Calculated properties

| compound | space group | system | theory | remark | result | observed |
|---|---|---|---|---|---|---|
| zinc silicate (Zn2SiO4) | P-3m1 | - | PET-OMAD-S (machine-learned potential) | - | bulk modulus 137 GPa | - |
| Ag2Sc2S3Se | C2 | +1% biaxial strain in the (001) plane | PET-OMAD-S (machine-learned potential) | - | energy relative to the unstrained cell 0.650 meV/atom; mean in-plane stress, positive in tension 0.433 GPa | - |
| Ti-Nb-Mo-Co compound TiNbMoCo | F-43m | - | DFT-r2SCAN | - | lowest optical phonon at the zone centre (negative if imaginary) 200.3 cm⁻¹ | - |
| ordered HfSnSe1.5S2.5 | Cm | - | rVV10 | - | volume 24.7 Å³/atom | - |
| Pt-Cu-Al compound Pt2CuAl | P4mm | - | DFT-HSE06 | - | density of states within about 0.2 eV of the Fermi level 0.262 states/eV per atom; mean Fermi velocity 6.580 10⁵ m/s | - |
| AsBr2ISr3 | P4/mmm | - | PET-MAD-S 1.6 (machine-learned potential) | - | shear modulus (Hill average) 22.11 GPa; Young's modulus (Hill average) 53.88 GPa; elastic constant C11 74.17 GPa; elastic constant C12 8.15 GPa; elastic constant C13 10.28 GPa; elastic constant C33 81.83 GPa | - |
| CsKLi2Te2 | P4mm | - | TASK | - | electron effective mass 0.61 m_e | - |
| Ni-Rh compound NiRh5 | P-6m2 | - | vdW-DF-cx | - | density of states within about 0.2 eV of the Fermi level 1.761 states/eV per atom; spin polarisation near the Fermi level -1.62 %; largest spin moment on one atom 0.399 μB | - |
| Ba2Pb3SnS6 | C2 | - | WC | - | volume 27.8 Å³/atom | - |
| InAl5Sb6 | C222 | - | PET-OMat-S+D3(BJ) (machine-learned potential) | - | formation energy -0.05 eV/atom | - |
| Ta-V-Pt compound TaVPt6 | Cmmm | +0.8% biaxial strain in the (001) plane | DFT-r2SCAN | - | lowest optical phonon at the zone centre (negative if imaginary) 54.77 cm⁻¹ | - |
| tantalum sulfide Ta3S2 | I4/mmm | - | rev-vdW-DF2 | - | lowest optical phonon at the zone centre (negative if imaginary) 63.74 cm⁻¹ | - |
| manganese cadmium nitride Mn3CdN | Pm-3m | - | MS2 | not the ground state | magnetic moment 2.02 μB/atom | - |
| Ag-Pd-Sn compound AgPdSn | Amm2 | - | DFT-r2SCAN | - | volume 18.5 Å³/atom | - |
| PbSTe | P63mc | on the lattice of SnSTe | rVV10 | - | lowest optical phonon at the zone centre (negative if imaginary) -40.39 cm⁻¹ | - |
| omega-phase titanium | - | - | GFN1-xTB (tight binding) | - | volume 18.3 Å³/atom | Ti (P63/mmc): volume = 17.66 Å³/atom (diffraction) |
| S2Se2SnW | P-3m1 | - | r²SCAN+rVV10 | - | formation energy -0.41 eV/atom | - |
| molybdenum tantalum aluminum carbide MoTaAlC | P63mc | - | DFT (LDA) | - | formation energy -0.39 eV/atom | - |
| Mg-Pt-Rh-In compound MgPtRhIn | F-43m | - | DFT-HSE06 | without LO-TO splitting | highest zone-center phonon 276 cm-1 | - |
| strontium lanthanum iridium phosphide SrLaIr2P2 | P-3m1 | - | DFT-PBEsol | - | formation energy -1.00 eV/atom | - |
| V-W-Ir compound VWIr2 | Cmmm | - | PBEsol+DMFT | - | calculated band gap 0.00 eV | - |
| Sr2AgZn | P4/mmm | - | DFT (LDA) | doubtful | mean Fermi velocity 4.693 10⁵ m/s | - |
| Y2HfInN | P4/mmm | - | DFT-PBEsol | without LO-TO splitting | highest zone-center phonon 472 cm-1 | - |
| Si3GeSn2 | I-4m2 | +2% biaxial strain in the (001) plane | PBEsol+SOC | - | energy relative to the unstrained cell 6.545 meV/atom; mean in-plane stress, positive in tension 2.019 GPa | - |